When TiV2C (P4/nmm) is calculated with r2SCAN, the V/N is 12.2 Å^3/atom.

We ran r2SCAN on YHf8Ga3 (P4/mmm) and found that its V/N is 20.4 Å^3/atom.

We ran r2SCAN on Ca4Au2O9 (P-3c1) and found that its V/N is 13.7 Å^3/atom.

Experimentally, Zr6Ni20P13 (P-6) has a volume of 12.54 Å³/atom (diffraction). When Zr6Ni20P13 (P-6) is calculated with r2SCAN, the V/N is 12.4 Å^3/atom.

We ran r2SCAN on CuZn2PS (P42/nmc) and found that its V/N is 17.4 Å^3/atom.

When Y2O2(O2) (P21/c) is calculated with r2SCAN, the V/N is 14.4 Å^3/atom.

We ran r2SCAN on Sc5Ti3Mo2B14C3 (P3m1) and found that its V/N is 9.7 Å^3/atom.

We ran r2SCAN on NbW9 (P4/mmm) and found that its V/N is 16.1 Å^3/atom.

We ran r2SCAN on Nb3BeC (Cmcm) and found that its V/N is 13.8 Å^3/atom.

Experiment gives HgO (Imm2) a volume of 16.13 Å³/atom (diffraction). We ran r2SCAN+rVV10 on rock-salt HgO (Fm-3m) and found that its V/N is 14.1 Å^3/atom.

We ran PBEsol on YRu2Si2 (I4/mmm) and found that its V/N is 16.3 Å^3/atom.

When Mn3CoNi2 (P4/mmm) is calculated with r2SCAN, the V/N is 12.2 Å^3/atom.